| compound | symmetry | experimental value | theory | atomic volume [Å^3/atom] |
|---|---|---|---|---|
| VOs2 | #139 | - | DFT-PBE | 14.2 |
| Mn2NiAs3 | #167 | - | DFT (r2SCAN) | 16.2 |
| ScP2 | #14 | - | DFT (r2SCAN) | 17.1 |
| KMg2Mn2As3 | P4mm | - | DFT (r2SCAN) | 23.8 |
| Li6OI4 | #229 | - | r2SCAN+rVV10 | 26.3 |
| H | P63/mmc | - | r2SCAN+rVV10 | 13.2 |
| Ti2ZnO | #194 | - | DFT-PBE | 13.1 |
| SrRh6As4 | #187 | volume = 15.66 Å³/atom (diffraction) | DFT (r2SCAN) | 15.8 |